According to r2SCAN meta-GGA, ReMnIr6 (space group P4/mmm) has a mean energy of a set of vacancies of 2.37 eV.
At the r2SCAN meta-GGA level, the (310) surface of Ag3SbO4 (space group P-43n) shows a surface energy of 0.5 J/m2.
According to r2SCAN meta-GGA, the (213) surface of anatase TiO2 (space group I41/amd) has a surface energy of 0.9 J/m2. In the lab, TiO2 (anatase, I41/amd) shows a mean surface energy of 0.7 J/m².
According to GGA-PBEsol, the (01-18) surface plane of rhombohedral Zr5C3As2 (space group R-3m) has a surface energy of 1.9 J/m2.
According to r2SCAN meta-GGA, triclinic Hf14ZrTcO32 (space group P1) has a volume of 12 Å³/atom.
At the r2SCAN meta-GGA level, ScIn17Al6O36 (space group P1) shows a formation energy of -2.3 eV/atom.
At the r2SCAN meta-GGA level, the (001) surface of CeMnSi (space group P4/nmm) shows a surface energy of 0.8 J/m2.
According to GGA-PBEsol, orthorhombic Ti4MoCo (space group Cmmm) has a formation energy of -0.2 eV/atom.
According to r2SCAN meta-GGA, cubic CaSiF6 (space group Fm-3m) has a density of 2.49 g/cm³, an energy above competing phases of -60 meV/atom and a cohesive energy of 5.27 eV/atom. As measured, CaSiF6 (tetragonal) has a density of 2.662 g/cm³.
At the r2SCAN+rVV10 level, tetragonal Sc2OsSn (space group P4/mmm) shows a density of 8.42 g/cm³, a cohesive energy of 5.67 eV/atom and a states at Fermi level of 0.23 per eV per atom.
At the r2SCAN meta-GGA level, Y5Se6 (space group C2/m) shows a magnetic moment of 0.0 μB/atom.
According to r2SCAN meta-GGA, scheelite-type AgReO4 has a volume of 14 Å³/atom. When it is measured, the volume is 14.18 Å³/atom (297 K, diffraction).